DFT results

formula	symmetry	method	atomic volume [A^3/atom]	experimental value
TiLi3CsS4	R3m, No. 160	r2SCANh	27.0	-
POCl3	Pnma, No. 62	r2SCAN+D4	25.7	-
CeSi2	I41/amd, No. 141	r2SCAN	20.3	-
Be16ReB6	Fd-3m, No. 227	PBEsol	7.5	-
MnCuLiO4	Imma, No. 74	r2SCAN+U	9.7	-
Hf2Al3C4	P63/mmc	PBE	11.9	-
CsPF6	P63/mmc, No. 194	r2SCAN0	16.8	-
NiMn2Li3P3	P4/nmm, No. 129	r2SCAN	15.0	-
CoLiP2O7	C2, No. 5	r2SCAN+U	10.4	-
Fe2MnO4	P-1, No. 2	r2SCAN+U	10.9	Fe2MnO4 (Fd-3m): volume = 10.96 Å³/atom (diffraction)
Rh2SrSi2	I4/mmm, No. 139	r2SCAN	18.0	-
K2GeO3	Cmc21	r2SCAN+U	18.1	-
PdFrF3	R-3m, No. 166	HSE06	19.0	-
MnSiN2	Pna21, No. 33	r2SCAN	10.7	volume = 10.89 Å³/atom (diffraction)
Bi3Rh3Zr2Hf	Imm2, No. 44	r2SCAN+D4	21.6	-
Pt3W	P63/mmc, No. 194	PBE	15.6	-